Calculated properties

| crystal | symmetry | theory | result | experimental value |
|---|---|---|---|---|
| Y$_{8}$Si$_{11}$ | Imm2 | r²SCAN | mass per unit volume 4.35 g cm⁻³; energy relative to competing phases 4 meV atom⁻¹; E$_{coh}$ 5.22 eV per atom; total DOS at the Fermi energy 0.38 per eV per atom | - |
| SrZn$_{5}$ | P6/mmm | r²SCAN | V/N 18.2 Å³ per atom | SrZn5 (Pnma): volume 19.59 Å³/atom (diffraction) |